DFT results

Formula  Symmetry  System  Method  Remark  Computed bandgap [eV]  experimental value
BaAu2GaIn  F222  -  GGA-PBEsol  -  0.00  -
monoclinic SnGe2SeTeS  Cm, monoclinic  -  MGGAC  -  0.15  -
cubic CeAu2Al  Fm-3m, cubic  -  GGA-PBEsol  -  0.00  -
L11 PtCu  -  at 9 GPa  r²SCAN  -  0.00  -
orthorhombic Ta7Al  Cmmm, orthorhombic  on the lattice of V7Al  GGA-PBEsol  -  0.00  -
Al2BP3  P3m1  -  r²SCAN  -  1.36  -
orthorhombic ordered Mg0.5Zn0.5O  Cmmm, orthorhombic  at 3 GPa  TASK  -  3.83  Mg0.5Zn0.5O (alloy, P63mc): band gap = 4.5 eV (film)
tetragonal Al3N2As  I-4m2, tetragonal  -  HSE06  doubtful  0.24  -
PbSi7  Cmm2  -  SCAN+rVV10  -  0.00  -
Hf2W3Pt  R-3m  -  WC  -  0.00  -
tetragonal KAg2PS4  I-42m, tetragonal  -  CAM-B3LYP+SOC  -  5.28  optical gap = 2.92 eV (at an unstated temperature, from a Tauc plot)
triclinic Hg2SiSe3S  P1, triclinic  -  PBEsol+D3(BJ)  -  0.80  -
monoclinic TaPtS3Se  Pm, monoclinic  -  rVV10  -  0.00  -
wurtzite-derived Mg2PN3  -  +2% biaxial strain in the (100) plane  HSE06  -  4.85  unstrained Mg2PN3 (Cmc21): band gap = 5.0 eV (powder, diffuse reflectance)
orthorhombic ordered GaP0.25Sb0.75  Amm2, orthorhombic  -  LDA  -  0.00  -
LiAgAsCl6  C2  -  optB88-vdW  -  0.00  -
monoclinic ordered AgInSe0.5S1.5  C2, monoclinic  +1.5% biaxial strain in the (001) plane, other dimensions held  evGW0@r²SCAN  -  1.15  -
monoclinic SrCaAg3In  Cm, monoclinic  -  HSE06  -  0.00  -
hexagonal Ti2VC2Si  P63mc, hexagonal  -  HSE06  -  0.00  -
In5N4P  R3m  -0.75% uniaxial strain along [0001]  HSE06  -  0.00  -
TaNi2Si2  I4/mmm  at 10 GPa  r²SCAN  -  0.00  -
monoclinic NaAgLi2ZrO4  Cm, monoclinic  -  HSE06  -  3.02  -
rhombohedral ordered In0.5Al0.5P0.5As0.5  R3m, rhombohedral  at 2 GPa  HSE06  -  2.08  -
orthorhombic silicon disulfide  -  -1.5% uniaxial strain along [100]  HSE06+D3  doubtful: the k-points may have missed a band edge, or a crossing of bands  4.03  -